Simulation summary

Formula & Space group & System & Functional & Remark & Result & measured \\
\hline
Li4Ni3O3F4 & I4/mmm & - & PBE+U & - & lattice constant a 2.939 Å; unit-cell parameter c 28.86 Å & - \\
TiMoCo6 & P-6m2 & +1.2% biaxial strain in the (0001) plane & r2SCAN & - & cell volume per atom 11.3 Å3/atom & - \\
hcp platinum & - & biaxially strained by +1.5% in the (0001) plane & PBEsol & - & lattice constant a 2.769 Å; unit-cell parameter c 4.615 Å; mass per unit volume 21.15 g cm⁻³; average nearest-neighbor distance 2.769 Å; smallest first-neighbour distance of platinum 2.769 Å; distance from Pt to its farthest first-shell neighbor 2.807 Å & unstrained Pt (Fm-3m): density 21.45 g/cm³ (pure) \\
TiTaMo4 & Amm2 & - & AM05 & - & calculated band gap 0.00 eV & - \\
HfMoN2 & P3m1 & - & SCAN & doubtful: it includes the strain energy of another functional's geometry & formation energy -0.98 eV atom⁻¹ & - \\
ordered K0.5Li0.5CuBr3 & I-4m2 & at 1.5 GPa & r2SCAN & - & electronic DOS in a window of about ±0.2 eV centered on the Fermi energy 0.211 states/eV per atom & - \\
ordered Sn1.5Ge0.5SiN4 & Imm2 & shear strain of +1.12% between the [001] and [010] directions & HSE06@PBE & - & calculated band gap 2.04 eV & - \\
rutile magnesium difluoride & - & +1.6% [110] uniaxial strain, lateral dimensions fixed & r2SCAN & - & electron effective mass 0.53 m_0 & - \\
Ba2BiSbO6 & Fm-3m & biaxially strained by -1.2% in the (001) plane & PBE & - & electron effective mass 0.32 m_0 & - \\
ordered GaP0.5As0.5 & Pmn2_1 & biaxially strained by +2% in the (001) plane & MACE-MPA-0 (machine-learned potential) & without LO-TO splitting & highest-frequency Γ mode without LO–TO splitting 336 cm^-1 & - \\
TiCo2Be & Fm-3m & biaxially strained by +0.75% in the (110) plane & PBEsol & - & cell volume per atom 10.6 Å3/atom & - \\
Sn4C3Ge & Amm2 & - & PBEsol & - & mass per unit volume 6.448 g cm⁻³; average nearest-neighbor distance 2.252 Å; lattice constant a 3.696 Å; b-axis lattice constant 7.577 Å; unit-cell parameter c 10.73 Å; mean first-shell distance at the Sn site 2.250 Å & - \\
BaPbTi2O6 & Pmm2 & - & PBE & - & cell volume per atom 13.9 Å3/atom & - \\
TiNbO4 & I41/a & - & PBEsol & - & cell volume per atom 10.1 Å3/atom & - \\
RbFe2Bi2 & I4/mmm & spin polarisation off & r2SCAN & doubtful: it includes the strain energy of another functional's geometry & energy relative to the ferromagnetically initialized state 1021 meV per Fe atom & - \\
ordered Si0.5Ge0.5 & Imm2 & - & GFN1-xTB (tight binding) & - & K_0 77 GPa & - \\
L12 FeAu3 & - & - & PBEsol & not the ground state; without LO-TO splitting & highest-frequency Γ mode without LO–TO splitting 166 cm^-1 & - \\
BeSiN2 (beryllium silicon nitride) & P3m1 & - & PBE & - & energy per atom referenced to the P-6m2 structure -920.0 meV/atom & - \\
Be3ZnO3Se & Pm & -1.5% [100] uniaxial strain & PBE & - & elastic strain energy 0.625 meV/atom; σ (uniaxial, tension positive) -1.442 GPa & - \\
PdIn3 & P63/mmc & - & PBEsol & - & cell volume per atom 24.6 Å3/atom & - \\
TaWMo2Ge4Si4 & Imm2 & at 5 GPa & PBE & - & electronic DOS in a window of about ±0.4 eV centered on the Fermi energy 0.286 states/eV per atom & - \\
WBiO4 & I4_1/a & - & PBEsol & - & cell volume per atom 13.5 Å3/atom & - \\
LiLaRu2O6 & P4/mmm & at 20 GPa & PBE & - & ΔV/V -8.681 % & - \\
face-centered cubic nickel & - & - & PBE & - & Θ_D (elastic) 493.9 K & Debye temperature 450 K (face-centered cubic, calorimetric, low-temperature specific heat) \\